* yttrium orthovanadate [No. 141], (110) surface, 7.5 Å thick: WC calculated smallest direct gap 2.685 eV; vs measured: bulk YVO4 (I41/amd): band gap = 3.8 eV
* Ga1 In1 O3 [No. 148], (0001) surface, 4.8 Å thick: DFT-PBE calculated smallest direct gap 1.259 eV; vs measured: bulk Ga1 In1 O3 (β-Ga2O3 type, C2/m): band gap = 3.3 eV (approximate)
* Hf1 O6 Sn1 Sr2 [No. 87], (100) surface, 11.3 Å thick: DFT-HSE06 calculated smallest direct gap 4.452 eV
* Ge1 Sn1 [No. 156], (11-20) surface, film thickness: 8.6 Å, termination: H: DFT-r2SCAN calculated smallest direct gap 0.759 eV
* arsenic triselenide [No. 12], two-dimensional structure, 1L: HSE06@PBE calculated smallest direct gap 1.397 eV; vs measured: bulk As2Se3 (phase not stated): smallest direct gap = 2.2 eV (single crystal, optical absorption and photoconduction)
* S3 Te1 W2 [No. 26], two-dimensional structure, 2-layer stack: HSE03 calculated smallest direct gap 1.120 eV
* S8 Si1 Sn3 [No. 12], two-dimensional structure, 2-layer stack: DFT (LDA) calculated smallest direct gap 1.061 eV
* alumina [No. 152], (0001) surface, 8.3 Å thick: HSE06@PBE calculated smallest direct gap 5.380 eV; vs measured: bulk Al2O3 (R-3c): band gap = 8.8 eV
* strontium sulfide, (110) thin film, ca. 8 Å thick, outermost strontium exchanged for calcium: DFT-PBE calculated smallest direct gap 2.408 eV
* wurtzite zinc sulfide, (10-10) surface, 13.3 Å thick: DFT-PBE calculated smallest direct gap 2.185 eV; vs measured: bulk ZnS (2H, P63mc): band gap = 3.91 eV (2 K, gap at Gamma)
* Ge2STe [Cm], (010) surface, 8.1 Å film: DFT-PBEsol calculated smallest direct gap 1.081 eV
* sodium lanthanum sulfide [No. 141], (110) surface, 8.1 Å thick: HSE06@PBE calculated smallest direct gap 3.620 eV